Calculated properties

Compound & Symmetry & Case & Functional & Remark & Result & measured \\
\hline
Co2C & Pnnm & (100) surface, 10.8 Å film & DFT-r2SCAN & - & net spin moment 0.35 μB/atom & - \\
Bi4O4Cl3Br & Amm2 & sheet, 2 layers & r²SCAN+D4 & doubtful & E_vac − E_CBM 4.72 eV & - \\
wurtzite copper(I) iodide & - & copper-site cadmium, sublattice concentration 1/18 & MACE-MPA-0 (machine-learned potential) & - & ΔE_sub -0.20 eV & - \\
KO3Br & R3m & (11-20) surface, 5.9 Å film & DFT-PBEsol & - & E_surf 0.16 J/m² & - \\
gallium telluride & R3m & two-dimensional structure, thickness of 2 layers & DFT (LDA) & - & directional harmonic mean hole mass ⟨1/mh*⟩⁻¹ 1.168 m_0 & - \\
CdNaO2 & R-3m & - & DFT-PBEsol & doubtful & density of states N(E) averaged over approximately EF ± 0.4 eV 0.935 states/eV per atom & - \\
TiAgGe & - & film, in (10-10) orientation,, approximately 12 Å thick, indexed in the ordered unit cell, with Zn on the outermost Ag sites & WC & - & density of states N(E) averaged over approximately EF ± 0.2 eV 0.677 states/eV per atom; spin polarization near EF -6.09 %; largest single-site spin moment (m_max) 0.560 μB & - \\
WHfN2 & P-6m2 & (11-20) face, 7.3 Å thin film & PET-OMat-S (machine-learned potential) & - & E_surf 1.98 J/m² & - \\
ordered In0.5Al0.5P & Cm & (0 1 0) face, 4.0 Å thin film & HSE06@PBE & - & calculated smallest valence-to-conduction band gap at the same k-point 2.910 eV & In0.5Al0.5P (alloy, F-43m): smallest direct gap = 2.61 eV (film, 6e+17 carriers per cm³, p-type cladding layer in laser structure, photoreflectance) \\
ordered Zr0.5Ti0.5N & P4/mmm & - & DFT-PBE & - & formation energy from the elements -1.68 eV per atom & - \\
NiCoHfSi2 & I-4m2 & (1 0 0) face, 5.6 Å thin film & vdW-DF-cx & - & E_surf 2.84 J/m² & - \\
Al8Y3La & P-4m2 & neutral missing yttrium atom (next to 12 Al and 4 Y), cell size N_atoms = 24 & DFT-PBE & - & density of states N(E) averaged over approximately EF ± 0.4 eV 0.527 states/eV per atom & - \\
Ag5Zn3 & Amm2 & - & DFT-r2SCAN & - & formation energy from the elements -0.02 eV per atom & - \\
CdAs & Pbca & (0 0 1) face, 4.1 Å thin film & DFT (LDA) & - & ionization potential (IP) 4.74 eV & - \\
zinc-blende ZnSe & F-43m & - & AM05 & - & volume per atom 23.2 Å³/atom & volume = 22.76 Å³/atom (diffraction) \\
PtSnTe4 & P2/m & neutral missing tin atom, 24-atom supercell, elemental reference states & MACE-MPA-0 (machine-learned potential) & doubtful: it includes the strain energy of another functional's geometry & formation energy 0.82 eV & - \\
SnSi7 & R3 & neutral Sn vacancy, 32-atom cell & DFT-PBEsol & doubtful & net spin magnetization integrated over the cell 0.498 μB; largest single-site spin moment (m_max) 0.028 μB & - \\
PtCu3 & Pm-3m & - & MACE-MPA-0 (machine-learned potential) & - & GH 57.35 GPa; Hill Young's modulus EH 153.0 GPa; ΔH_mix from the Fm-3m end members Cu and Pt -138.8 meV/atom; ν_VRH 0.334; polycrystalline longitudinal sound velocity 4.320 km s⁻¹; shear sound speed (polycrystalline) 2.156 km s⁻¹ & - \\
rubidium hexaiodoplatinate & Fm-3m & neutral missing iodine atom, cell size N_atoms = 36 & DFT-PBEsol & doubtful & net spin magnetization integrated over the cell 0.387 μB; largest single-site spin moment (m_max) 0.128 μB & - \\
α-zirconium monosilicide & - & neutral oxygen at an interstitial site, cell size N_atoms = 32 & DFT-PBEsol & - & density of states N(E) averaged over approximately EF ± 0.4 eV 0.348 states/eV per atom & - \\
cotunnite-type calcium hydride & Pnma & calcium-site scandium, sublattice concentration 1/8 & DFT-PBEsol & doubtful & net spin magnetization integrated over the cell 0.144 μB; largest single-site spin moment (m_max) 0.047 μB & - \\
ordered ZnGa1.5Al0.5O4 & R-3m & neutral missing zinc atom, cell size N_atoms = 28 & DFT-PBEsol & - & mean outward relaxation of the nearest neighbours around the defect 0.085 angstrom; displacement d_max of the most displaced host atom 0.096 angstrom & - \\
Ta3NbN4O4 & Cm & - & SevenNet-0 (machine-learned potential) & - & B0 199 GPa & - \\
ordered Ba0.5Sr0.5F2 & R-3m & (11-20) face, 8.6 Å thin film & revPBE & - & ionization potential (IP) 6.29 eV & - \\
Ga4Al4PNSb6 & I-42m & - & PET-OMAD-S (machine-learned potential) & - & GH 29.02 GPa; Hill Young's modulus EH 74.68 GPa; maximum zone-centre vibrational frequency of the computational cell 443.8 cm^-1; energy relative to the composition-weighted average of Ga2Al2PSb3 and Ga2Al2NSb3 in their P-4m2 forms -24.70 meV/atom; ν_VRH 0.287; empirical Vickers hardness estimate 4.382 GPa & - \\
AgP2BiSe6 & - & neutral bismuth on the selenium site (3-fold site) in a sheet, cell size N_atoms = 30 & DFT (LDA) & doubtful & work function 5.39 eV & - \\
alpha-gallium oxide & R-3c & (0001) face, 6.7 Å thin film & MACE-MPA-0+D3(BJ) (machine-learned potential) & - & E_surf 1.27 J/m² & - \\
ordered W0.5Mo0.5CS & Cm & - & DFT (LDA) & - & cell length a 7.249 angstrom; unit-cell parameter b 3.708 angstrom; length of lattice vector c 5.798 angstrom; mass density 8.554 g/cm3; mean nearest-neighbour distance 1.884 angstrom; β (conventional cell) 113.6 deg & - \\
AgLiSe & P21 & - & DFT-PBEsol & - & shortest interatomic distance d_min 2.602 angstrom & - \\
SnGeSi & Pmm2 & tin-site indium (site 3 of 4), doped with 25% indium & PBE+SOC & - & density of states N(E) averaged over approximately EF ± 0.4 eV 0.132 states/eV per atom & - \\
MoSTe & P-3m1 & neutral Mo-on-Te antisite, under +3% of biaxial strain in the (0001) plane (on the ordered crystal's own axes), 24-atom cell, from the pure elements & MACE-MPA-0 (machine-learned potential) & doubtful: it includes the strain energy of another functional's geometry & formation energy 3.10 eV & - \\
Al4Ni3 & C2/m & (0 0 1) face, 4.6 Å thin film & DFT-PBE & - & E_surf 1.27 J/m² & - \\